{"formula": "CoTa2O6", "sg": "Pbcn", "xc": "a learned potential, on a structure that the potential relaxed and DFT didn't", "volume by a learned potential, on a structure that it relaxed and DFT didn't [Å³ per atom]": 12.03, "formation energy by a learned potential, on a structure that it relaxed and DFT didn't [eV per atom]": -2.686, "energy above rivals by a learned potential, on a structure that it relaxed and DFT didn't [meV per atom]": 51, "measured": "CoTa2O6 (P42/mnm): volume 11.43 Å³/atom (diffraction)"}
{"formula": "K2Cu2TiSe4", "sg": "P222", "xc": "r2SCAN", "volume [Å³ per atom]": 24}